At the GGA-PBEsol level, LiMn6In3Sb3 (P-6m2) shows a density of 7.955 g/cm³, a mean distance to the nearest neighbour of 2.644 Å, a lattice constant a of 5.384 Å, a lattice constant c of 8.700 Å and a mean distance from the Mn site to its 10 nearest neighbours of 2.690 Å.

According to r²SCAN, yttrium oxide (R3m) has a density of 4.939 g/cm³, a mean distance to the nearest neighbour of 2.209 Å, a lattice constant a of 3.691 Å, a lattice constant c of 19.30 Å and a mean distance from the Y site to its first shell of neighbours of 2.277 Å. Measurements on Y2O3 (cubic, Ia-3) find a density of 5.03 g/cm³ (theoretical density).

According to GGA-PBEsol, AsAlN2 (P3m1) has a density of 3.943 g/cm³, a mean distance to the nearest neighbour of 1.916 Å, a lattice constant a of 3.091 Å, a lattice constant c of 6.611 Å and a mean distance from the As site to its 4 nearest neighbours of 2.292 Å.

According to GGA-PBE, MgGeSi2P4 (I-4) has a density of 2.741 g/cm³, a mean distance to the nearest neighbour of 2.340 Å, a lattice constant a of 5.897 Å, a lattice constant c of 9.648 Å and a mean distance from the P site to its 2 nearest neighbours of 2.266 Å.

At the GGA-PBEsol level, Ni4HgGe (P-6m2) shows a density of 11.18 g/cm³, a mean distance to the nearest neighbour of 2.411 Å, a lattice constant a of 4.146 Å, a lattice constant c of 5.069 Å and a mean distance from the Hg site to its 11 nearest neighbours of 2.602 Å.

According to r²SCAN, Na2PbClF6 (Fm-3m) has a density of 3.191 g/cm³, a mean distance to the nearest neighbour of 2.387 Å, a lattice constant a of 9.428 Å and a mean distance from the Na site to its 12 nearest neighbours of 3.345 Å.

At the GGA-PBEsol level, perovskite KNiF3 (Pm-3m) (remark: not the ground state) shows a density of 4.015 g/cm³, a mean distance to the nearest neighbour of 2.166 Å, a lattice constant a of 4.000 Å and a mean distance from the Ni site to its 6 nearest neighbours of 2.000 Å. Measurements on KNiF3 (Pm-3m) find a density of 3.986 g/cm³ (cubic perovskite, 298 K, X-ray density) and a = 4.012 Å.

At the rev-vdW-DF2 level, MoSnS2Se2 (P3m1) shows a density of 5.544 g/cm³, a mean distance to the nearest neighbour of 2.569 Å, a lattice constant a of 3.527 Å, a lattice constant c of 12.14 Å and a mean distance from the Mo site to its 6 nearest neighbours of 2.585 Å.

According to rev-vdW-DF2, TePF (P-6m2) has a density of 5.191 g/cm³, a mean distance to the nearest neighbour of 2.658 Å, a lattice constant a of 3.236 Å, a lattice constant c of 12.53 Å and a mean distance from the Te site to its first shell of neighbours of 2.851 Å.

According to GGA-PBE, La3MnBr3 (Pm-3m) (magnetic moments reversed on every other (111) plane) has a density of 5.210 g/cm³ and a mean distance to the nearest neighbour of 3.049 Å.

At the DFT-LDA level, YLuTa2O8 (P2) shows a density of 9.068 g/cm³, a mean distance to the nearest neighbour of 1.963 Å, a lattice constant a of 5.032 Å, a lattice constant b of 5.303 Å, a lattice constant c of 5.205 Å and a β of the conventional cell of 96.34 °.

According to r²SCAN, ordered In0.5Al0.5O (R-3m) has a density of 6.251 g/cm³, a mean distance to the nearest neighbour of 2.143 Å, a lattice constant a of 2.886 Å, a lattice constant c of 19.20 Å and a mean distance from the In site to its 12 nearest neighbours of 2.833 Å.

At the GGA-PBEsol level, SrAl2HfO6 (R32) shows a density of 6.850 g/cm³, a mean distance to the nearest neighbour of 1.950 Å, a lattice constant a of 5.242 Å, a lattice constant c of 12.71 Å and a mean distance from the Hf site to its 3 nearest neighbours of 2.039 Å.

At the GGA-PBE level, disilicon dinitride oxide (Cmc21) shows a density of 2.733 g/cm³, a mean distance to the nearest neighbour of 1.677 Å, a lattice constant a of 8.966 Å, a lattice constant b of 5.548 Å, a lattice constant c of 4.896 Å and a mean distance from the Si site to its 4 nearest neighbours of 1.713 Å. In experiments on it, the density is 2.8 g/cm³ (theoretical (fully dense) density) and a = 8.871, b = 5.491, c = 4.85 Å (diffraction, on the paper's own axes).

According to GGA-PBEsol, MnCuCoNi5 (Pmmm) has a density of 9.166 g/cm³, a mean distance to the nearest neighbour of 2.458 Å, a lattice constant a of 3.496 Å, a lattice constant b of 4.929 Å, a lattice constant c of 4.950 Å and a mean distance from the Cu site to its 12 nearest neighbours of 2.468 Å.

According to GGA-PBE, AuGaO2 (P3m1) has a density of 8.907 g/cm³, a mean distance to the nearest neighbour of 1.979 Å, a lattice constant a of 3.147 Å, a lattice constant c of 6.491 Å and a mean distance from the Au site to its 4 nearest neighbours of 2.398 Å.

At the r²SCAN level, 3R-copper aluminum oxide shows a density of 5.137 g/cm³, a mean distance to the nearest neighbour of 1.875 Å, a lattice constant a of 2.843 Å, a lattice constant c of 16.97 Å and a mean distance from the Al site to its 6 nearest neighbours of 1.903 Å. In the lab, it shows a density of 5.104 g/cm³ (rhombohedral, X-ray) and a = 2.857, c = 16.939 Å (delafossite).

At the GGA-PBEsol level, ordered Mg0.5Zn0.5Te (P3m1) shows a density of 4.677 g/cm³, a mean distance to the nearest neighbour of 2.672 Å, a lattice constant a of 4.400 Å, a lattice constant c of 7.303 Å and a mean distance from the Mg site to its 4 nearest neighbours of 2.757 Å.

At the GGA-PBE level, MgSiSb2 (R-3m) shows a density of 5.027 g/cm³, a mean distance to the nearest neighbour of 2.853 Å, a lattice constant a of 3.939 Å, a lattice constant c of 21.82 Å and a shortest distance from Mg to another atom of 3.044 Å.

At the GGA-PBEsol level, PtNiCu (P3m1) shows a density of 13.96 g/cm³, a mean distance to the nearest neighbour of 2.517 Å, a lattice constant a of 2.641 Å, a lattice constant c of 6.244 Å and a mean distance from the Pt site to its 12 nearest neighbours of 2.640 Å.

According to r²SCAN, WNbCSi (R3m) has a density of 9.641 g/cm³, a mean distance to the nearest neighbour of 2.270 Å, a lattice constant a of 3.130 Å, a lattice constant c of 19.30 Å and a mean distance from the Nb site to its 3 nearest neighbours of 2.179 Å.

According to GGA-PBE, MnFe2Co (Pmmm) (remark: doubtful) has a density of 8.406 g/cm³, a mean distance to the nearest neighbour of 2.479 Å, a lattice constant a of 2.499 Å, a lattice constant b of 3.555 Å, a lattice constant c of 5.016 Å and a mean distance from the Co site to its 12 nearest neighbours of 2.499 Å.

According to rev-vdW-DF2, Ge2NbSbTe5 (P3m1) has a density of 6.548 g/cm³, a mean distance to the nearest neighbour of 2.851 Å, a lattice constant a of 3.968 Å, a lattice constant c of 18.56 Å and a mean distance from the Nb site to its 6 nearest neighbours of 2.859 Å.

At the GGA-PBE level, GeTi2O6 (C222) shows a density of 2.536 g/cm³, a mean distance to the nearest neighbour of 1.784 Å, a lattice constant a of 5.702 Å, a lattice constant b of 9.760 Å, a lattice constant c of 6.221 Å and a mean distance from the Ti site to its 4 nearest neighbours of 1.818 Å.

According to GGA-PBEsol, CoNi2Ag3 (Cm) has a density of 10.04 g/cm³, a mean distance to the nearest neighbour of 2.498 Å, a lattice constant a of 7.065 Å, a lattice constant b of 4.456 Å, a lattice constant c of 5.293 Å and a β of the conventional cell of 97.13 °.

According to GGA-PBEsol, Bi2RuAlO6 (P4/mmm) has a density of 9.371 g/cm³, a mean distance to the nearest neighbour of 2.052 Å, a lattice constant a of 5.488 Å, a lattice constant c of 3.778 Å and a mean distance from the Al site to its 6 nearest neighbours of 1.888 Å.

At the GGA-PBE level, YIn2GaN4 (I4/mmm) shows a density of 7.196 g/cm³, a mean distance to the nearest neighbour of 2.183 Å, a lattice constant a of 4.789 Å, a lattice constant c of 8.942 Å and a mean distance from the In site to its 6 nearest neighbours of 2.347 Å.

According to GGA-PBE, LaYRh6Ga4 (P6/mmm) has a density of 8.842 g/cm³, a mean distance to the nearest neighbour of 2.632 Å, a lattice constant a of 5.648 Å, a lattice constant c of 7.642 Å and a mean distance from the Ga site to its 6 nearest neighbours of 2.512 Å.

At the GGA-PBE level, TaTiCSi (R3m) shows a density of 8.200 g/cm³, a mean distance to the nearest neighbour of 2.290 Å, a lattice constant a of 3.079 Å, a lattice constant c of 19.90 Å and a mean distance from the Ti site to its 3 nearest neighbours of 2.110 Å.

At the r²SCAN level, Au2InGaO4 (C2/m) shows a density of 9.996 g/cm³, a mean distance to the nearest neighbour of 2.039 Å, a lattice constant a of 12.44 Å, a lattice constant b of 3.151 Å, a lattice constant c of 5.495 Å and a β of the conventional cell of 97.85 °.

According to GGA-PBEsol, NaTi2CP (P4mm) has a density of 2.870 g/cm³, a mean distance to the nearest neighbour of 2.232 Å, a lattice constant a of 4.011 Å, a lattice constant c of 5.816 Å and a mean distance from the Na site to its first shell of neighbours of 2.481 Å.

According to PBE+D3(BJ), AgO2 (Cmcm) has a density of 6.470 g/cm³, a mean distance to the nearest neighbour of 2.031 Å, a lattice constant a of 3.071 Å, a lattice constant b of 10.28 Å, a lattice constant c of 4.548 Å and a mean distance from the Ag site to its 6 nearest neighbours of 2.160 Å.